Relaxed structures from a DFT study of interstitial Ru in InSb (F-43m)

They can include metastable forms and reference structures, such as a clean host or a free molecule. Learned potentials proposed many of the starting structures, and made any amorphous part.

A periodic cell (In64RuSb64, charge +1, atomic moments summing to 0.8 μB), relaxed in r2SCAN+rVV10:
129
Lattice="-13.0415 0 13.0415 0 13.0415 13.0415 -13.0415 13.0415 0" pbc="T T T"
In -6.511 6.514 0.023
In -9.768 9.772 0.016
In -13.051 16.274 3.249
In -6.503 3.25 3.288
In -9.761 6.511 3.281
In -3.246 6.497 3.28
In -13.026 9.77 3.273
In -6.51 9.765 3.273
In -16.28 13.011 3.29
Sb -4.868 4.87 4.917
Sb -8.13 8.136 4.91
Sb -11.384 11.405 4.897
Sb -14.641 14.647 4.93
In -9.754 3.249 6.541
In -13.02 6.512 6.532
In -6.505 6.5 6.538
In -9.769 9.763 6.531
In -3.261 9.771 6.541
In -13.035 12.985 6.546
In -16.279 16.284 6.547
In -16.233 9.783 6.552
In -19.53 13.039 6.552
In -10.079 16.193 6.627
Sb -8.128 11.403 8.142
Sb -8.122 4.868 8.174
Sb -11.389 8.132 8.166
Sb -4.867 8.117 8.171
Sb -14.625 11.378 8.214
Sb -17.891 14.651 8.187
Sb -14.625 17.906 8.157
Sb -11.465 14.5 8.333
In -9.762 6.493 9.795
In -12.994 9.738 9.841
In -6.498 9.769 9.779
In -0.008 9.777 9.778
In -22.79 13.011 9.805
In -16.27 13.019 9.815
In -3.256 13.037 9.785
In -19.531 16.282 9.802
In -13.041 16.292 9.841
In -16.279 19.532 9.803
In -16.166 6.447 9.918
In -19.529 9.784 9.854
In -9.71 12.925 9.908
Sb -11.407 4.872 11.415
Sb -8.147 8.145 11.417
Sb -4.89 11.414 11.413
Sb -21.144 14.639 11.433
Sb -8.13 14.698 11.423
Sb -11.388 17.939 11.421
Sb -14.663 21.182 11.421
Sb -14.546 8.102 11.536
Sb -11.364 11.304 11.53
Sb -17.866 11.377 11.461
Sb -14.631 14.628 11.452
Sb -17.924 17.906 11.457
In -3.266 9.774 13.034
In -22.822 16.264 13.016
In -16.243 16.291 13.044
In -13.056 26.042 13.026
In -6.557 6.505 13.062
In -16.238 9.74 13.092
In -19.532 12.986 13.051
In -12.997 13 13.088
In -6.497 13.057 13.05
In -9.77 16.31 13.065
In -3.264 16.277 13.052
In -13.026 19.567 13.059
In -12.881 6.505 13.197
In -9.761 9.644 13.192
Sb -17.742 14.496 14.62
Sb -24.476 14.656 14.641
Sb -14.667 4.877 14.674
Sb -17.916 8.134 14.693
Sb -14.548 11.303 14.722
Sb -21.184 11.406 14.698
Sb -8.141 11.422 14.68
Sb -11.392 14.675 14.693
Sb -4.867 14.652 14.714
Sb -14.662 17.938 14.697
Sb -8.13 17.922 14.696
Sb -21.32 17.969 14.733
Sb -17.966 21.202 14.664
Sb -11.39 21.182 14.692
Sb -14.671 24.424 14.682
Sb -11.107 7.854 14.976
In -19.449 16.185 16.007
In -12.884 9.643 16.321
In -6.522 9.802 16.317
In -9.761 13.047 16.326
In -22.839 13.066 16.285
In -13.021 16.309 16.317
In -16.325 19.591 16.282
In -16.17 12.923 16.375
Ru -22.626 19.396 16.482
Sb -24.385 17.996 17.802
Sb -14.664 8.148 17.935
Sb -11.405 11.423 17.946
Sb -21.21 14.752 17.915
Sb -18.011 17.965 17.913
Sb -21.285 21.165 17.872
Sb -14.661 21.169 17.94
Sb -17.94 11.405 17.955
Sb -14.661 14.698 17.959
Sb -8.123 14.658 17.96
In -21.104 17.892 18.02
Sb -11.386 17.921 17.954
Sb -17.91 24.422 17.983
In -13.02 6.511 19.529
In -9.767 9.821 19.579
In -19.572 13.084 19.553
In -13.031 13.059 19.587
In -16.35 16.318 19.556
In -19.442 19.901 19.688
Sb -21.215 17.965 21.116
Sb -14.67 11.415 21.192
Sb -17.93 14.67 21.195
Sb -11.368 14.651 21.217
Sb -14.66 17.909 21.18
Sb -24.462 21.209 21.162
Sb -21.135 24.431 21.224
Sb -17.732 21.254 21.392
In -19.57 16.316 22.775
In -13.03 16.275 22.818
In -22.847 19.596 22.801
Sb -14.669 14.662 24.455
Sb -17.947 17.909 24.465
Sb -21.185 21.171 24.464
Sb -24.442 24.425 24.454

A periodic cell (In27RuSb27, charge +2), relaxed in HSE06:
55
Lattice="9.7811 0 -9.7811 0 9.7811 -9.7811 9.7811 9.7811 0" pbc="T T T"
Sb 17.764 17.89 -18.114
Sb 11.367 11.426 -17.967
Sb 14.673 14.803 -18.036
In 9.83 6.867 -16.256
In 13.013 9.815 -16.347
In 15.983 13 -16.197
Sb 17.849 14.761 -14.79
Sb 8.128 11.426 -14.723
Sb 11.377 14.66 -14.718
Sb 14.599 18.001 -14.735
Sb 11.539 8.217 -14.554
Sb 14.595 11.277 -14.538
In 19.507 13.113 -13.154
In 9.751 9.818 -13.078
In 13.037 13.086 -13.059
In 16.229 16.4 -13.1
Sb 11.33 4.942 -11.469
Sb 8.102 8.216 -11.459
Sb 11.561 11.279 -11.496
Sb 4.827 11.501 -11.486
Sb 17.87 11.492 -11.49
Sb 14.635 14.748 -11.456
Sb 11.361 18 -11.497
Sb 8.062 14.805 -11.417
Sb 14.907 7.873 -11.196
In 9.9 12.999 -10.106
In 12.968 3.322 -9.853
In 6.436 9.86 -9.876
In 19.508 9.854 -9.897
In 12.988 16.399 -9.862
In 9.711 6.565 -9.834
In 13.153 9.659 -9.775
In 16.255 13.106 -9.838
Ru 6.626 16.14 -9.683
Sb 8.107 4.928 -8.205
Sb 4.854 8.212 -8.211
Sb 11.319 8.208 -8.209
Sb 14.607 11.491 -8.22
Sb 8.068 11.566 -8.246
Sb 11.301 14.76 -8.239
In 8.171 14.632 -8.139
In 9.725 3.288 -6.586
In 6.479 6.563 -6.6
In 12.942 6.62 -6.555
In 9.717 9.92 -6.599
In 16.205 9.852 -6.587
In 12.943 13.113 -6.585
Sb 4.847 4.938 -4.979
Sb 8.108 8.208 -4.998
Sb 11.357 11.476 -4.956
In 9.758 6.619 -3.371
In 6.468 3.322 -3.342
In 12.991 9.867 -3.325
In 3.358 6.504 -3.175
In 6.538 9.659 -3.168

A periodic cell (In27RuSb27, net moment 2 μB), relaxed in HSE06:
55
Lattice="9.7811 0 -9.7811 0 9.7811 -9.7811 9.7811 9.7811 0" pbc="T T T"
Sb 17.749 17.95 -18.127
Sb 11.362 11.424 -17.965
Sb 14.636 14.787 -18.047
In 9.794 6.927 -16.292
In 13 9.819 -16.33
In 15.942 12.993 -16.232
Sb 17.837 14.76 -14.821
Sb 14.591 18.012 -14.771
Sb 8.128 11.429 -14.717
Sb 11.38 14.665 -14.704
Sb 11.539 8.191 -14.553
Sb 14.613 11.268 -14.531
In 19.499 13.138 -13.158
In 9.771 9.824 -13.085
In 13.039 13.072 -13.062
In 16.22 16.407 -13.129
In 13.17 6.536 -12.924
Sb 11.359 4.928 -11.464
Sb 8.105 8.209 -11.467
Sb 11.575 11.272 -11.477
Sb 4.814 11.501 -11.492
Sb 17.897 11.495 -11.487
Sb 8.042 14.799 -11.455
Sb 14.636 14.753 -11.457
Sb 11.334 18.015 -11.504
Sb 14.917 7.914 -11.182
In 9.867 13.003 -10.161
In 6.435 9.862 -9.877
In 12.964 16.404 -9.869
In 12.979 3.305 -9.798
In 9.736 6.568 -9.838
In 13.18 9.654 -9.769
In 19.49 9.838 -9.832
In 16.261 13.099 -9.836
Ru 6.617 16.128 -9.69
Sb 8.07 11.57 -8.257
Sb 11.268 14.762 -8.254
Sb 8.116 4.935 -8.199
Sb 4.846 8.207 -8.208
Sb 11.343 8.203 -8.19
Sb 14.616 11.5 -8.191
In 8.142 14.667 -8.167
In 9.736 3.284 -6.569
In 12.965 6.541 -6.567
In 6.478 6.566 -6.576
In 16.274 9.84 -6.601
In 9.711 9.91 -6.614
In 12.938 13.141 -6.596
Sb 4.85 4.929 -4.953
Sb 8.127 8.209 -4.979
Sb 11.352 11.488 -4.964
In 6.508 3.309 -3.322
In 9.741 6.555 -3.343
In 12.989 9.852 -3.333
In 6.538 9.65 -3.146

A periodic cell (In27RuSb27, charge +1, net moment 1 μB), relaxed in HSE06 with forces of up to 0.13 eV/Å left:
55
Lattice="9.7811 0 -9.7811 0 9.7811 -9.7811 9.7811 9.7811 0" pbc="T T T"
Sb 14.67 14.761 -18.104
Sb 17.779 17.954 -18.084
Sb 11.367 11.438 -17.969
In 9.818 6.909 -16.267
In 13 9.823 -16.342
In 15.973 13.007 -16.225
Sb 17.848 14.767 -14.803
Sb 14.605 18.011 -14.758
Sb 8.13 11.435 -14.728
Sb 11.379 14.694 -14.721
Sb 11.548 8.206 -14.546
Sb 14.601 11.288 -14.547
In 19.499 13.12 -13.154
In 9.755 9.823 -13.091
In 13.026 13.088 -13.072
In 16.224 16.404 -13.111
Sb 11.343 4.937 -11.474
Sb 8.103 8.214 -11.463
Sb 11.558 11.285 -11.495
Sb 4.819 11.492 -11.495
Sb 17.884 11.487 -11.487
Sb 14.632 14.747 -11.458
Sb 11.333 18.009 -11.489
Sb 7.999 14.743 -11.432
Sb 14.911 7.904 -11.191
In 9.877 12.999 -10.12
In 6.436 9.862 -9.874
In 12.977 16.402 -9.867
In 12.964 3.301 -9.842
In 9.722 6.564 -9.837
In 13.16 9.663 -9.789
In 19.496 9.856 -9.842
In 16.255 13.098 -9.838
Ru 6.645 16.156 -9.68
Sb 8.11 4.928 -8.204
Sb 4.849 8.211 -8.209
Sb 11.335 8.207 -8.207
Sb 14.61 11.488 -8.208
Sb 8.073 11.565 -8.247
In 8.164 14.668 -8.152
Sb 11.287 14.765 -8.242
In 9.738 3.292 -6.576
In 6.477 6.561 -6.59
In 12.992 6.588 -6.597
In 9.717 9.909 -6.601
In 16.254 9.859 -6.592
In 12.941 13.119 -6.595
Sb 4.841 4.931 -4.97
Sb 8.113 8.205 -4.983
Sb 11.356 11.48 -4.957
In 6.476 3.293 -3.355
In 9.717 6.582 -3.324
In 12.985 9.849 -3.327
In 3.381 6.526 -3.155
In 6.526 9.664 -3.163

A periodic cell (In27RuSb27, charge +4), relaxed in HSE06 with forces of up to 0.10 eV/Å left:
55
Lattice="9.7811 0 -9.7811 0 9.7811 -9.7811 9.7811 9.7811 0" pbc="T T T"
In 16.33 16.33 -19.544
Sb 11.507 11.482 -17.864
Sb 14.717 14.631 -17.921
Sb 17.931 17.976 -17.925
In 19.539 16.321 -16.318
In 9.885 13.15 -16.218
Sb 14.747 11.183 -14.757
Sb 11.4 8.085 -14.675
Sb 17.881 14.66 -14.703
Sb 14.651 17.917 -14.721
Sb 8.23 11.491 -14.585
Sb 11.761 14.726 -14.339
In 9.779 3.312 -13.055
In 9.73 9.664 -13.075
In 13.023 12.52 -13.065
In 6.538 6.576 -13.049
Ru 13.08 16.589 -12.987
Sb 14.347 14.649 -11.731
Sb 17.869 11.472 -11.49
Sb 11.409 4.891 -11.422
Sb 8.111 8.121 -11.368
Sb 14.679 8.082 -11.409
Sb 4.926 11.438 -11.391
Sb 8.188 14.646 -11.37
Sb 11.392 17.937 -11.382
Sb 11.328 11.19 -11.34
In 6.481 3.335 -9.803
In 13.052 3.303 -9.808
In 9.756 6.462 -9.792
In 13.083 9.675 -9.752
In 6.528 9.808 -9.769
In 9.808 12.982 -9.795
In 9.677 0.285 -9.65
In 3.271 6.555 -9.73
Sb 4.946 8.119 -8.17
Sb 11.34 8.132 -8.162
Sb 8.152 11.419 -8.152
Sb 14.584 11.466 -8.2
Sb 11.379 14.655 -8.183
Sb 8.169 4.851 -8.135
In 6.642 0.281 -6.612
In 13.042 6.56 -6.642
In 3.223 9.658 -6.565
In 3.244 3.31 -6.505
In 6.534 6.466 -6.527
In 9.774 9.807 -6.531
In 6.502 12.979 -6.498
Sb 4.888 4.894 -4.89
Sb 8.176 8.122 -4.942
Sb 11.379 11.437 -4.914
In 3.264 0.119 -3.258
In 6.516 3.316 -3.252
In 3.259 6.498 -3.263
In 9.728 6.577 -3.236
In 6.564 9.669 -3.224

A periodic cell (In27RuSb27, charge +4, net moment 2 μB), relaxed in HSE06 with forces of up to 0.11 eV/Å left:
55
Lattice="9.7811 0 -9.7811 0 9.7811 -9.7811 9.7811 9.7811 0" pbc="T T T"
Sb 11.475 11.428 -17.902
Sb 14.693 14.641 -17.948
Sb 17.928 17.88 -17.937
In 9.799 6.526 -16.284
Sb 11.419 8.118 -14.664
Sb 14.691 11.362 -14.71
Sb 17.937 14.633 -14.7
Sb 14.659 17.845 -14.674
Sb 8.184 11.43 -14.606
Sb 11.501 14.712 -14.58
In 9.796 9.733 -13.053
In 13.013 12.871 -13.07
In 6.651 6.527 -13.025
Ru 13.096 16.448 -12.991
Sb 17.901 11.424 -11.483
Sb 14.555 14.672 -11.529
Sb 11.419 4.883 -11.419
Sb 14.656 8.127 -11.427
Sb 8.165 8.163 -11.371
Sb 4.92 11.403 -11.382
Sb 11.373 11.361 -11.391
Sb 8.136 14.642 -11.388
Sb 11.408 17.842 -11.429
In 9.809 6.505 -9.8
In 16.276 6.531 -9.808
In 13.046 9.747 -9.811
In 6.542 9.793 -9.761
In 9.777 13.027 -9.789
In 9.678 0.169 -9.663
In 6.584 3.26 -9.714
In 3.274 6.53 -9.646
Sb 11.379 8.172 -8.168
Sb 14.605 11.422 -8.181
Sb 8.165 4.935 -8.137
Sb 4.931 8.165 -8.135
Sb 8.154 11.424 -8.149
Sb 11.385 14.632 -8.145
In 13.035 6.531 -6.651
In 6.64 0.169 -6.622
In 3.264 3.278 -6.491
In 9.767 3.271 -6.543
In 6.503 6.505 -6.494
In 3.247 9.734 -6.506
In 9.766 9.793 -6.537
In 6.513 13.027 -6.527
Sb 4.885 4.883 -4.881
Sb 8.134 8.172 -4.924
Sb 11.395 11.393 -4.91
In 0.03 3.278 -3.261
In 6.499 3.277 -3.26
In 3.26 6.502 -3.261
In 9.653 6.528 -3.272
In 6.491 9.746 -3.258
In 3.273 0.092 -3.246
In 3.261 3.277 -0.024

A periodic cell (In27RuSb27, charge -2), relaxed in HSE06 with forces of up to 0.11 eV/Å left:
55
Lattice="9.7811 0 -9.7811 0 9.7811 -9.7811 9.7811 9.7811 0" pbc="T T T"
Sb 14.745 14.465 -18.149
Sb 11.345 11.502 -17.829
Sb 17.651 17.934 -17.701
In 13.182 16.114 -16.537
In 9.982 13.334 -16.026
In 6.182 9.758 -15.936
Sb 14.752 11.205 -14.853
Sb 18.114 14.472 -14.851
Sb 11.403 8.129 -14.706
Sb 8.173 11.46 -14.735
Sb 14.499 17.516 -14.463
Sb 11.788 14.99 -14.394
In 13.153 12.826 -13.239
In 16.608 16.131 -13.211
In 9.764 9.803 -13.084
In 6.622 13.074 -13.029
In 12.895 19.457 -12.973
In 10.021 16.609 -12.677
Ru 12.678 16.788 -12.576
Sb 14.486 14.902 -11.863
Sb 4.932 11.328 -11.552
Sb 8.211 8.08 -11.473
Sb 11.466 11.385 -11.477
Sb 11.427 4.854 -11.434
Sb 14.67 8.152 -11.417
Sb 17.723 11.589 -11.413
Sb 8.252 14.759 -11.425
Sb 11.307 18.498 -10.866
In 6.476 9.657 -9.876
In 3.225 12.843 -9.912
In 16.03 13.39 -9.887
In 12.857 16.339 -9.923
In 9.793 6.48 -9.758
In 13.07 9.819 -9.755
In 9.809 13.007 -9.844
In 6.546 16.287 -9.81
In 9.274 0.306 -9.429
Sb 8.212 11.255 -8.277
Sb 4.891 7.995 -8.233
Sb 11.483 8.1 -8.175
Sb 11.42 14.655 -8.203
Sb 8.184 4.828 -8.127
Sb 14.732 11.455 -8.148
In 3.23 9.658 -6.686
In 6.585 12.904 -6.653
In 9.799 16.311 -6.619
In 3.278 3.265 -6.545
In 6.609 6.531 -6.51
In 9.818 9.698 -6.52
Sb 4.936 4.885 -4.9
Sb 11.465 11.351 -4.925
Sb 8.268 8.077 -4.801
In 3.278 6.504 -3.289
In 6.577 9.729 -3.279
In 9.844 12.93 -3.253

A periodic cell (In27RuSb27, charge -1, net moment 1 μB), relaxed in HSE06 with forces of up to 0.10 eV/Å left:
55
Lattice="9.7811 0 -9.7811 0 9.7811 -9.7811 9.7811 9.7811 0" pbc="T T T"
Sb 14.673 14.801 -18.191
Sb 17.768 17.975 -18.11
Sb 11.357 11.425 -17.947
In 9.813 6.963 -16.271
In 13.001 9.822 -16.31
In 15.918 13.015 -16.295
Sb 17.831 14.764 -14.819
Sb 14.592 18.001 -14.814
Sb 8.153 11.427 -14.725
Sb 11.384 14.715 -14.71
Sb 11.564 8.19 -14.522
Sb 14.618 11.303 -14.537
In 19.5 13.142 -13.162
In 9.788 9.831 -13.077
In 13.014 13.091 -13.074
In 16.213 16.421 -13.135
In 13.211 6.553 -12.886
In 16.283 9.65 -12.915
Sb 11.379 4.916 -11.468
Sb 8.108 8.21 -11.47
Sb 11.564 11.306 -11.46
Sb 4.79 11.448 -11.519
Sb 17.897 11.497 -11.493
Sb 14.632 14.762 -11.46
Sb 11.298 17.991 -11.508
Sb 7.916 14.781 -11.427
Sb 14.971 7.882 -11.126
In 9.81 13.023 -10.153
In 6.44 9.864 -9.868
In 12.956 16.408 -9.864
In 12.981 3.259 -9.802
In 9.751 6.563 -9.849
In 13.191 9.65 -9.8
In 19.495 9.85 -9.82
In 16.264 13.104 -9.839
Ru 6.687 16.167 -9.654
Sb 8.118 4.944 -8.198
Sb 4.843 8.207 -8.199
Sb 11.357 8.202 -8.199
Sb 14.614 11.502 -8.196
Sb 8.073 11.559 -8.245
Sb 11.265 14.765 -8.248
In 8.157 14.725 -8.109
In 9.754 3.307 -6.555
In 13.017 6.496 -6.645
In 6.472 6.561 -6.56
In 9.699 9.878 -6.615
In 16.298 9.861 -6.606
In 12.939 13.146 -6.599
Sb 8.12 8.203 -4.956
Sb 11.343 11.478 -4.976
Sb 4.849 4.913 -4.934
In 12.961 9.798 -3.362
In 6.506 3.254 -3.329
In 9.668 6.495 -3.294

A periodic cell (In27RuSb27, charge +3, net moment 1 μB), relaxed in HSE06:
55
Lattice="9.7811 0 -9.7811 0 9.7811 -9.7811 9.7811 9.7811 0" pbc="T T T"
Sb 14.693 14.645 -17.953
Sb 17.918 17.951 -17.919
Sb 11.474 11.485 -17.849
In 16.276 13.022 -16.297
In 19.541 16.312 -16.299
In 9.874 13.159 -16.193
Sb 11.395 8.11 -14.666
Sb 14.704 11.28 -14.74
Sb 17.894 14.662 -14.688
Sb 14.648 17.886 -14.73
Sb 8.215 11.486 -14.587
Sb 11.682 14.819 -14.383
In 12.987 12.679 -13.079
In 9.777 3.298 -13.042
In 6.559 6.544 -13.028
In 13.029 6.507 -13.033
In 9.741 9.692 -13.05
Ru 13.18 16.674 -12.867
Sb 14.42 14.647 -11.648
Sb 17.869 11.469 -11.459
Sb 11.4 4.893 -11.409
Sb 8.122 8.134 -11.364
Sb 14.655 8.127 -11.41
Sb 11.326 11.283 -11.358
Sb 4.903 11.41 -11.381
Sb 8.118 14.65 -11.372
Sb 11.326 17.899 -11.404
In 13.035 3.281 -9.804
In 9.775 6.496 -9.779
In 16.291 6.547 -9.777
In 13.05 9.729 -9.769
In 6.527 9.796 -9.754
In 9.769 13.025 -9.784
In 6.524 3.34 -9.745
In 3.252 6.545 -9.723
In 9.686 0.246 -9.643
Sb 4.917 8.135 -8.158
Sb 11.363 8.16 -8.154
Sb 14.6 11.465 -8.185
Sb 11.376 14.665 -8.165
Sb 8.181 4.902 -8.099
Sb 8.147 11.423 -8.136
In 6.632 0.245 -6.589
In 13.024 6.508 -6.649
In 3.234 3.298 -6.498
In 6.503 6.497 -6.505
In 3.228 9.69 -6.541
In 9.768 9.795 -6.514
Sb 4.872 4.893 -4.881
Sb 8.132 8.159 -4.918
Sb 11.385 11.418 -4.892
In 9.647 6.513 -3.258
In 3.26 0.092 -3.24
In 6.482 3.286 -3.246
In 6.515 9.729 -3.235

A periodic cell (In27RuSb27, charge +2), relaxed in DD-RSH-CAM:
55
Lattice="9.7811 0 -9.7811 0 9.7811 -9.7811 9.7811 9.7811 0" pbc="T T T"
Sb 17.753 17.88 -18.126
Sb 11.367 11.426 -17.97
Sb 14.678 14.81 -18.036
In 9.829 6.879 -16.256
In 13.012 9.816 -16.348
In 15.976 12.997 -16.193
Sb 17.85 14.763 -14.797
Sb 8.125 11.426 -14.723
Sb 11.376 14.659 -14.719
Sb 14.601 18.001 -14.738
Sb 11.547 8.216 -14.547
Sb 14.593 11.268 -14.529
In 19.505 13.115 -13.157
In 9.75 9.819 -13.079
In 13.038 13.088 -13.058
In 16.23 16.4 -13.102
Sb 11.329 4.94 -11.47
Sb 8.101 8.216 -11.459
Sb 11.571 11.271 -11.498
Sb 4.828 11.504 -11.486
Sb 17.872 11.492 -11.49
Sb 14.637 14.751 -11.454
Sb 11.358 18.001 -11.495
Sb 8.062 14.811 -11.412
Sb 14.914 7.868 -11.188
In 9.903 12.996 -10.113
In 19.501 9.85 -9.89
In 6.436 9.862 -9.875
In 12.986 16.398 -9.86
In 12.971 3.327 -9.848
In 9.71 6.565 -9.835
In 13.159 9.653 -9.773
In 16.255 13.106 -9.838
Ru 6.62 16.136 -9.689
Sb 8.107 4.927 -8.205
Sb 4.854 8.212 -8.212
Sb 11.316 8.21 -8.208
Sb 14.607 11.492 -8.219
Sb 8.066 11.572 -8.248
Sb 11.294 14.763 -8.238
In 8.169 14.635 -8.141
In 9.724 3.287 -6.587
In 6.478 6.562 -6.6
In 12.943 6.619 -6.557
In 16.211 9.848 -6.593
In 9.714 9.925 -6.602
In 12.939 13.115 -6.587
Sb 4.846 4.936 -4.979
Sb 8.109 8.209 -5
Sb 11.358 11.475 -4.955
In 9.756 6.618 -3.371
In 6.473 3.326 -3.339
In 12.992 9.865 -3.323
In 3.364 6.505 -3.168
In 6.539 9.654 -3.162

A periodic cell (In27RuSb27, net moment 2 μB), relaxed in DD-RSH-CAM:
55
Lattice="9.7811 0 -9.7811 0 9.7811 -9.7811 9.7811 9.7811 0" pbc="T T T"
Sb 17.75 17.951 -18.126
Sb 11.361 11.424 -17.966
Sb 14.636 14.782 -18.039
In 9.798 6.935 -16.288
In 13 9.819 -16.331
In 15.937 12.985 -16.227
Sb 17.836 14.762 -14.829
Sb 14.591 18.012 -14.774
Sb 8.127 11.429 -14.717
Sb 11.378 14.665 -14.704
Sb 11.547 8.191 -14.544
Sb 14.61 11.258 -14.52
In 19.497 13.141 -13.163
In 9.77 9.824 -13.085
In 13.04 13.075 -13.062
In 16.221 16.407 -13.132
Sb 11.357 4.924 -11.464
Sb 8.103 8.21 -11.467
Sb 11.586 11.262 -11.48
Sb 4.814 11.504 -11.492
Sb 17.901 11.499 -11.487
Sb 8.049 14.793 -11.455
Sb 14.638 14.756 -11.455
Sb 11.332 18.016 -11.504
Sb 14.91 7.924 -11.188
In 9.873 12.996 -10.167
In 6.435 9.864 -9.876
In 12.961 16.403 -9.867
In 12.98 3.305 -9.793
In 9.736 6.568 -9.839
In 13.181 9.652 -9.76
In 19.489 9.837 -9.828
In 16.261 13.099 -9.836
Ru 6.605 16.134 -9.702
Sb 8.068 11.578 -8.26
Sb 11.26 14.764 -8.254
Sb 8.116 4.936 -8.199
Sb 4.847 8.207 -8.209
Sb 11.34 8.203 -8.186
Sb 14.617 11.503 -8.186
In 8.137 14.673 -8.173
In 9.736 3.284 -6.57
In 12.964 6.537 -6.567
In 6.477 6.565 -6.577
In 16.278 9.84 -6.601
In 9.708 9.916 -6.617
In 12.933 13.144 -6.598
Sb 4.85 4.925 -4.954
Sb 8.131 8.209 -4.984
Sb 11.353 11.487 -4.963
In 6.512 3.308 -3.321
In 9.741 6.553 -3.343
In 12.991 9.851 -3.332
In 3.39 6.53 -3.141
In 6.545 9.649 -3.145

A periodic cell (In27RuSb27, charge +1, net moment 1 μB), relaxed in DD-RSH-CAM:
55
Lattice="9.7811 0 -9.7811 0 9.7811 -9.7811 9.7811 9.7811 0" pbc="T T T"
Sb 14.672 14.758 -18.105
Sb 17.768 17.939 -18.094
Sb 11.366 11.441 -17.959
In 9.827 6.92 -16.257
In 13.007 9.821 -16.345
In 15.972 12.993 -16.222
Sb 17.845 14.767 -14.812
Sb 14.608 18.009 -14.762
Sb 8.144 11.439 -14.73
Sb 11.381 14.705 -14.717
Sb 11.562 8.212 -14.535
Sb 14.594 11.283 -14.533
In 19.499 13.125 -13.16
In 9.754 9.819 -13.085
In 13.028 13.103 -13.072
In 16.224 16.401 -13.116
Sb 11.342 4.936 -11.477
Sb 8.1 8.211 -11.463
Sb 11.574 11.28 -11.505
Sb 4.812 11.475 -11.503
Sb 17.889 11.496 -11.483
Sb 14.633 14.752 -11.457
Sb 11.327 18.006 -11.485
Sb 7.994 14.742 -11.425
Sb 14.922 7.905 -11.183
In 9.88 12.982 -10.125
In 6.439 9.863 -9.871
In 12.973 16.4 -9.867
In 12.964 3.294 -9.847
In 9.723 6.564 -9.842
In 13.164 9.669 -9.781
In 19.495 9.856 -9.832
In 16.253 13.103 -9.841
Ru 6.628 16.145 -9.697
Sb 8.106 4.936 -8.208
Sb 4.848 8.209 -8.212
Sb 11.332 8.207 -8.21
Sb 14.61 11.498 -8.203
Sb 8.075 11.565 -8.244
In 8.165 14.677 -8.154
Sb 11.277 14.765 -8.248
In 9.741 3.313 -6.577
In 6.471 6.562 -6.59
In 12.995 6.59 -6.603
In 9.716 9.905 -6.598
In 16.262 9.862 -6.593
In 12.933 13.125 -6.595
Sb 4.84 4.931 -4.97
Sb 8.107 8.203 -4.983
Sb 11.355 11.476 -4.957
In 6.473 3.286 -3.355
In 9.71 6.583 -3.319
In 12.977 9.834 -3.333
In 6.535 9.674 -3.16
In 3.39 6.524 -3.146

A periodic cell (In27RuSb27, charge +4), relaxed in DD-RSH-CAM:
55
Lattice="9.7811 0 -9.7811 0 9.7811 -9.7811 9.7811 9.7811 0" pbc="T T T"
In 16.335 16.329 -19.539
Sb 11.501 11.486 -17.862
Sb 14.718 14.632 -17.926
Sb 17.931 17.985 -17.924
In 19.534 16.32 -16.322
In 9.897 13.164 -16.204
Sb 14.747 11.181 -14.757
Sb 11.398 8.081 -14.678
Sb 17.884 14.662 -14.703
Sb 14.65 17.918 -14.724
Sb 8.232 11.495 -14.592
Sb 11.758 14.737 -14.347
In 9.777 3.312 -13.059
In 6.536 6.572 -13.053
In 9.726 9.666 -13.077
In 13.021 12.533 -13.067
Ru 13.083 16.585 -12.984
Sb 14.354 14.655 -11.723
Sb 17.867 11.476 -11.484
Sb 11.408 4.888 -11.422
Sb 8.11 8.116 -11.369
Sb 14.682 8.078 -11.407
Sb 4.924 11.435 -11.394
Sb 8.186 14.647 -11.37
Sb 11.392 17.939 -11.378
Sb 11.328 11.189 -11.34
In 6.469 3.347 -9.814
In 13.054 3.303 -9.807
In 9.752 6.46 -9.79
In 6.528 9.811 -9.768
In 9.809 12.988 -9.797
In 9.688 0.275 -9.662
In 3.267 6.55 -9.73
In 13.085 9.677 -9.748
Sb 4.947 8.114 -8.171
Sb 11.339 8.127 -8.163
Sb 8.152 11.423 -8.151
Sb 14.59 11.469 -8.2
Sb 11.378 14.656 -8.179
Sb 8.17 4.834 -8.134
In 6.63 0.27 -6.599
In 13.044 6.555 -6.643
In 3.22 9.66 -6.568
In 3.241 3.31 -6.506
In 6.537 6.465 -6.53
In 9.774 9.809 -6.531
In 6.5 12.986 -6.497
Sb 4.888 4.892 -4.891
Sb 8.177 8.116 -4.941
Sb 11.381 11.435 -4.912
In 3.263 0.108 -3.258
In 3.26 6.5 -3.263
In 6.518 3.317 -3.25
In 9.731 6.573 -3.233
In 6.567 9.67 -3.222

A periodic cell (In27RuSb27, charge +4, net moment 2 μB), relaxed in DD-RSH-CAM:
55
Lattice="9.7811 0 -9.7811 0 9.7811 -9.7811 9.7811 9.7811 0" pbc="T T T"
Sb 11.476 11.428 -17.903
Sb 14.694 14.651 -17.938
Sb 17.929 17.911 -17.935
In 9.786 6.531 -16.296
Sb 11.415 8.112 -14.669
Sb 14.686 11.354 -14.703
Sb 17.926 14.642 -14.706
Sb 14.678 17.901 -14.703
Sb 8.187 11.433 -14.612
Sb 11.471 14.685 -14.611
In 9.791 9.732 -13.053
In 13.02 12.89 -13.062
In 9.796 3.283 -13.046
In 6.607 6.517 -13.036
Ru 13.099 16.446 -12.986
Sb 17.901 11.422 -11.472
Sb 14.6 14.628 -11.486
Sb 11.413 4.88 -11.42
Sb 8.15 8.149 -11.39
Sb 14.663 8.118 -11.419
Sb 4.922 11.413 -11.384
Sb 11.378 11.353 -11.396
Sb 8.148 14.651 -11.381
Sb 11.386 17.9 -11.406
In 9.798 6.513 -9.803
In 16.293 6.534 -9.79
In 13.044 9.744 -9.805
In 6.539 9.789 -9.766
In 9.782 13.021 -9.789
In 9.71 0.152 -9.688
In 6.575 3.26 -9.716
In 3.271 6.523 -9.686
Sb 11.384 8.157 -8.163
Sb 14.609 11.419 -8.178
Sb 11.384 14.643 -8.155
Sb 8.166 4.923 -8.137
Sb 4.921 8.152 -8.146
Sb 8.152 11.413 -8.149
In 6.613 0.154 -6.59
In 13.036 6.527 -6.617
In 3.257 3.283 -6.499
In 9.771 3.267 -6.542
In 6.508 6.512 -6.499
In 3.251 9.732 -6.511
In 9.766 9.785 -6.535
In 6.508 13.021 -6.526
Sb 4.886 4.88 -4.885
Sb 8.143 8.157 -4.91
Sb 11.388 11.399 -4.913
In 6.511 3.289 -3.255
In 3.261 6.505 -3.262
In 9.69 6.523 -3.263
In 6.498 9.745 -3.257
In 3.272 0.098 -3.249
In 3.266 3.288 -0.02
